GeCSe4 [C2/m, no. 12] by PBEsol => volume 26.4 Å³/atom
ordered ZnS0.5Te0.5 [P3m1, no. 156], under 1.5 GPa pressure by Stillinger-Weber (force field) => volume 23.9 Å³/atom
Be2AlN2Cl [P-6m2] by SevenNet-l3i5+D3(BJ) (machine-learned potential) => volume 9.0 Å³/atom
δ′-niobium nitride, initial space group P63/mmc, form 2 by r²SCAN => volume 10.7 Å³/atom; vs measured: volume 10.55 Å³/atom (diffraction)
ordered W0.5Mo0.5S2 [P-6m2, no. 187] by PBEsol+D3(BJ) => volume 16.4 Å³/atom
B2 nickel monoaluminide, -2.4% [001] uniaxial strain by PBE => volume 12.0 Å³/atom; vs measured: unstrained NiAl (Pm-3m): volume 11.96 Å³/atom (diffraction)
HfSeTe [P63mc, no. 186] by r2SCAN+D3(BJ) => volume 28.0 Å³/atom
SrCaCu2O4 [P4/mmm], -1% biaxial strain in the (110) plane by PET-OMat-S (machine-learned potential) => volume 12.6 Å³/atom
tetragonal ruthenium sesquisilicide by PET-MAD-S 1.6+D3(BJ) (machine-learned potential) => volume 13.6 Å³/atom; vs measured: volume 13.47 Å³/atom (diffraction)
La2PbS4 [I-42d, no. 122], -3% [110] uniaxial strain by PET-MAD-S 1.6+D3(BJ) (machine-learned potential) => volume 23.9 Å³/atom
RhCuAl4 [I422], -2% uniaxial strain along [110] by AM05 => volume 14.7 Å³/atom
wurtzite gallium phosphide [P63mc, no. 186], +1.5% isotropic strain within the (0001) plane by r2SCAN+D3(BJ)-ATM => volume 20.5 Å³/atom; vs measured: unstrained GaP (F-43m): volume 20.24 Å³/atom (diffraction)